Calculated properties

[DD-r²SCANH with spin-orbit coupling] nadorite (PbSbO2Cl): DD-r2SCANH minimum direct gap minus fundamental gap = 0.00 eV
[DFT-r2SCAN] BaBi2O6 [P-31m, no. 162]: net magnetization = 0.00 μB/atom
[DFT-HSE06] Ca18Ga17BSe18S27 [P3m1, no. 156]: calculated E_gap with SO coupling = 1.80 eV
[r²SCAN+rVV10] GeMo4S8 [F-43m, no. 216]: incompressibility = 100 GPa
[evGW0 from r²SCAN] chalcopyrite CdSnSb2: minimum direct band gap (evGW0) = 0.30 eV
[DFT-PBEsol] Hf5Si3N [P6_3/mcm, no. 193], cobalt interstitial defect (Co_i): binding energy Eb of one inserted Co atom = -1.98 eV, relaxation volume of one Co interstitial = 13.5 Å^3, change in total magnetization of the cell upon insertion of one Co atom = 0.00 μ_B
[the study of a defect (r²SCAN+rVV10, against HSE06's band edges)] ZnHfN2 [P3m1, no. 156], carbon atom occupying a nitrogen lattice site (CN): E_form (mid-gap Fermi level, growth conditions favoring the defect) = 1.70 eV
[DFT-r2SCAN] Sc3TeS [P2_1/m, no. 11]: modulus of rigidity = 43 GPa, elastic modulus (E) = 109 GPa
[optB86b-vdW] zinc blende CdS: enthalpy of formation = -0.65 eV per atom [experimental value: formation enthalpy = -148 kJ/mol (give or take 0.022, at 298 K, by oxide melt solution calorimetry)]
[DFT-r2SCAN] PdSi15C16 [Cm, no. 8]: net magnetization = 0.00 μB/atom
[RPBE] Hf2Al [I4/mcm, no. 140]: O adsorption energy (RPBE) = -2.956 eV
[DFT-r2SCAN] ordered Zr0.75Ti0.25GeO3 [Pm, no. 6]: enthalpy of formation = -2.55 eV per atom
[DFT-r2SCAN] C40 NbSi2, isolated Zn solute atom: enthalpy of dissolution per Zn atom = 0.53 eV, solution energy of Zn at the solubility limit = 0.53 eV, ΔV_rel(Zn) = 2.6 Å^3
[r²SCAN+rVV10] InMo6Se4S4 [P1]: net magnetization = 0.00 μB/atom
[DFT-HSE06] K2LiNbO4 [P21/c]: net magnetization = 0.00 μB/atom
[an estimate of Ce³⁺'s light (r²SCAN+U ΔSCF and a learned potential's force constants, scaled to measurement)] Ba2Zn2(PO4)2(SeO3) [P2_1/c, no. 14]: predicted energy of the 5d–4f luminescence of Ce³⁺ = 3.92 eV